DFT results

| crystal | symmetry | system | experiment | functional | result |
|---|---|---|---|---|---|
| KYC8O8 | P4/mcc | - | - | r²SCAN | shear modulus 33 GPa; Young's modulus 80 GPa |
| AlVO3 | R-3 | transition: Néel | - | HSE06 fit to orders | mean-field Néel temperature by the fit to orders in HSE06 160 K; Curie-Weiss temperature by the fit to orders in HSE06 -204 K; magnon bandwidth by the fit to orders in HSE06 40 meV; magnon speed by the fit to orders in HSE06 14.8 km/s |
| monoclinic Ba2BiTaO6 | - | - | Ba2BiTaO6 (R-3): band gap 3.2 eV (film, 40 nm, optical absorption) | HSE | theoretical least direct gap 3.60 eV |
| Na2B12H12 | P21/c | - | - | HSE | theoretical band gap 6.76 eV |
| stannite copper magnesium tin sulfide | - | - | - | r²SCAN | volume 20.6 Å³ per atom |
| BaS4O13 | C2/c | - | - | r²SCAN | density 2.99 g/cm³; energy above competing phases -40 meV/atom; cohesive energy 4.43 eV/atom |
| NaSbI4 | C2/m | - | - | the RPA on formation and cohesion (on r²SCAN's orbitals) | cohesive energy by the RPA 2.12 eV per atom; formation energy by the RPA -0.71 eV per atom |
| V2FeB2 | P4/mbm | - | - | r²SCAN | largest atomic moment 2.12 μB; magnetisation 0.00 T; size of the spin polarisation at Fermi level 0.00 %; lead of parallel spins over the best other order -43 meV per magnetic atom |
| ZnAlAsSe | R3m | - | - | r²SCAN | electronic permittivity by r2SCAN 7.30 |
| rock-salt BaO | Fm-3m | - | - | derived from r²SCAN and from the RPA on formation and cohesion (on r²SCAN's orbitals) | disagreement between the RPA's formation energy and the functional's 0.05 eV per atom |
| V3Se2(001) | I4/mmm | - | - | r²SCAN+rVV10 | work function 4.28 eV |
| Nb5Pd4P4 | I4/m | - | - | r²SCAN | bulk modulus 202 GPa |
| Ca3CrN3 | Cmcm | - | volume 15.72 Å³/atom (diffraction) | r²SCAN | volume 15.4 Å³ per atom |
| Pb7SnTe8 | Fm-3m | - | - | r²SCAN+rVV10 | net moment 0.00 μB per atom |
| Hf6TcFe5(001) | Immm | without spin polarization | - | r²SCAN | work function 4.27 eV |
| FeZn | P4/nmm | - | - | r²SCAN | volume 12.8 Å³ per atom |
| tetragonal thallium indium selenide | I4/mcm | - | volume 27.77 Å³/atom (diffraction) | the RPA on the volume (on r²SCAN's orbitals) | volume by the RPA 27.87 Å³ per atom |
| Ba3PbF8 | I4/mmm | - | - | r²SCAN | density 5.57 g/cm³; energy above competing phases 4 meV/atom; cohesive energy 5.08 eV/atom |
| MgCdGe2P4 | I-4 | (001) surface | - | r²SCAN | surface energy 0.90 J/m² |
| K3AlSb2 | Ibam | - | - | diffusion Monte Carlo on cohesion (with LDA's fixed nodes) | cohesive energy by diffusion Monte Carlo 2.48 eV per atom |
| Sr5Nb4O15 | P-3c1 | - | - | r²SCAN | bulk modulus 132 GPa |
| CaIn2P2 | P63/mmc | - | - | HSE | theoretical band gap 1.16 eV |
| YFe4Ge2 | P42/mnm | without spin polarization | - | r²SCAN | density 7.94 g/cm³; cohesive energy 4.28 eV/atom; states at Fermi level 1.651 per eV per atom |
| TaMoB2 | Amm2 | - | - | r²SCAN | energy given off on taking up N2 3.94 eV per molecule; mass that the first step takes up as N2 2.3 % |